## CdSb4S4 (space group P-3m1)
r²SCAN+D4 results
shear modulus: 16 GPa
Young's modulus: 41 GPa

## NiTi$_2$B$_3$ (space group P-3m1)
r2SCAN meta-GGA results
shear modulus: 131 GPa
Young's modulus: 325 GPa

## ilmenite-type cobalt titanate
r²SCAN+U results
largest atomic moment: 2.59 μB
magnetisation: 0.00 T
lead of parallel spins over the best other order: -3 meV per magnetic atom
experiment: ordered moment 3.08 μB (for Co, at 1.5 K, by neutron diffraction, on a powder)

## Cu2Mo2S5 (space group P-1)
r²SCAN+rVV10 results
volume: 17.0 Å³ per atom

## Mn2RhPt (space group I4/mmm), (101) surface
r2SCAN meta-GGA results
work function: 4.14 eV

## CoN2 (space group Pa-3)
r2SCAN meta-GGA results
net magnetic moment: 0.00 μB per atom

## La4NiTi2N7 (space group Immm)
r2SCAN meta-GGA results
volume: 15.2 Å³ per atom

## SnInV$_6$ (space group Pm-3)
r2SCAN meta-GGA results
volume: 16.0 Å³ per atom

## nickel orthotitanate (space group Fd-3m), (100) slab
r²SCAN+U results
remark: may be polar
surface energy: 2.22 J/m²

## FeMn$_2$Ge (space group Cmcm)
r2SCAN meta-GGA results
density: 7.65 g/cm³
cohesive energy: 3.85 eV/atom
states at Fermi level: 0.567 per eV per atom

## NdCrAsO (space group P4/nmm)
r2SCAN meta-GGA results
remark: 4f levels left out
calculated band gap: 0.00 eV

## NiZnY$_2$Se$_5$ (space group Pm)
r²SCAN+rVV10 results
remark: the magnetic order is undecided
largest atomic moment: 1.45 μB
magnetisation: 0.00 T
lead of parallel spins over the best other order: 0.0 meV per magnetic atom

## Rh(NO2)3 (space group R-3)
derived from VASP (r²SCAN) and from the RPA on formation and cohesion (on r²SCAN's orbitals) results
disagreement between the RPA's formation energy and the functional's: 0.17 eV per atom

## HgZnS2 (space group I-42d)
r²SCAN+rVV10 results
density: 6.18 g/cm³
energy above competing phases: 25 meV/atom
cohesive energy: 2.73 eV/atom

## AgAlSiS4 (space group I-4)
r2SCAN meta-GGA results
bulk modulus: 44 GPa

## CuNi$_2$Li$_6$N$_3$ (space group R-3)
r2SCAN meta-GGA results
shear modulus: 46 GPa
Young's modulus: 116 GPa